Computed values

SnAu<sub>2</sub>BaSe<sub>4</sub> [I222]; DFT-PBEsol; volume per atom: 28.1 Å³/atom
half-Heusler CoTiAs, pressurized to 4 GPa; PET-OMat-S+D3(BJ) (machine-learned potential); volume per atom: 13.8 Å³/atom
InCuPdTi [F-43m]; DFT-PBEsol; volume per atom: 15.4 Å³/atom
InGa3P2As2 [P3m1]; DFT (LDA); volume per atom: 22.2 Å³/atom
ZnNi<sub>2</sub>CaSr [Imm2]; DFT-HSE06; volume per atom: 21.0 Å³/atom
YPtAl [P-62m]; DFT-r2SCAN; volume per atom: 19.6 Å³/atom
Be2Zn3SSe4 [R3m]; DFT-PBEsol; volume per atom: 19.5 Å³/atom
GaAlSe<sub>5</sub> [I-4]; DFT-r2SCAN; volume per atom: 25.3 Å³/atom
AlIrMoW [F-43m]; DFT-HSE06; volume per atom: 14.7 Å³/atom
Sn3Ge3C4 [R3m]; DFT-r2SCAN; volume per atom: 17.2 Å³/atom
nickel diselenide (NiSe<sub>2</sub>) [P-3m1]; rVV10; volume per atom: 19.0 Å³/atom [measured: NiSe2 (Pa-3): volume = 17.65 Å³/atom (diffraction)]
WAlLaO<sub>6</sub> [P312]; DFT-r2SCAN; volume per atom: 12.8 Å³/atom
AuSr<sub>2</sub>O<sub>4</sub> [I4/mmm]; PBEsol+D3(BJ); volume per atom: 14.3 Å³/atom
ordered Cd<sub>0.8</sub>Hg<sub>0.2</sub>Se [I-4m2]; PET-OMat-S (machine-learned potential); volume per atom: 30.1 Å³/atom
ordered Co<sub>2</sub>Ge<sub>0.5</sub>Si<sub>0.5</sub> [P4/mmm]; MS0 (remark: doubtful); volume per atom: 12.5 Å³/atom
Nb4WMo3 [P4/mmm]; N12; volume per atom: 16.5 Å³/atom